{"compound": "BaMgF4", "space_group": "Cmc21", "experiment": "volume = 14.47 Å³/atom (150 K, diffraction)", "method": "B3LYP", "V/N [Å³ per atom]": 15}
{"compound": "tetragonal FeTe", "space_group": "P4/nmm", "experiment": "ordered moment = 2.3 μB (for Fe, approximate)", "method": "HSEsol", "Fe spin magnetic moment m_s [Bohr magnetons]": 3.33}
{"compound": "monoclinic AlVTe2O8", "space_group": "P21/c", "method": "r2SCAN", "cohesive energy per atom [eV per atom]": 4.92}
{"compound": "rock-salt BaO", "space_group": "Fm-3m", "method": "r²SCAN+D3", "V/N [Å³ per atom]": 21}
{"compound": "rock-salt BaSe", "space_group": "Fm-3m", "experiment": "bulk modulus = 43 GPa (high-pressure x-ray diffraction)", "method": "r²SCAN+D3", "bulk modulus K [GPa]": 40}
{"compound": "monoclinic K3YF6", "space_group": "P21/c", "method": "SCAN", "remark": "without LO-TO splitting", "highest-frequency Γ mode without LO–TO splitting [cm^-1]": 470}
{"compound": "A15 Nb3Ge", "space_group": "Pm-3n", "experiment": "longitudinal speed of sound = 5.78 km/s (300 K), transverse speed of sound = 2.9 km/s (300 K), Debye temperature = 302 K (calorimetric, low-temperature specific heat)", "method": "BEEF-vdW", "longitudinal elastic wave velocity [km s⁻¹]": 5.47, "shear-wave speed [km s⁻¹]": 2.65, "θ_D [K]": 343}
{"compound": "hexagonal CdS", "experiment": "band gap = 2.5 eV (298 K)", "method": "r²SCAN0", "calculated minimum vertical gap between the valence and conduction bands [eV]": 3.14}
{"compound": "tetragonal Ru2Ge3", "space_group": "P-4c2", "method": "rev-vdW-DF2", "formation energy per atom [eV per atom]": -0.3}
{"compound": "monoclinic LuCd4O(BO3)3", "space_group": "Cm", "method": "PBEsol", "calculated E_g [eV]": 2.0}
{"compound": "hcp Co", "space_group": "P63/mmc", "experiment": "a = 2.5, c = 4.1 Å (hexagonal)", "method": "PBE+D3", "length of lattice vector a [Å]": 2.470, "lattice parameter c [Å]": 3.991}
{"compound": "tetragonal KAg2SbS4", "space_group": "I-42m", "method": "revPBE+D3", "calculated E_g [eV]": 0.1}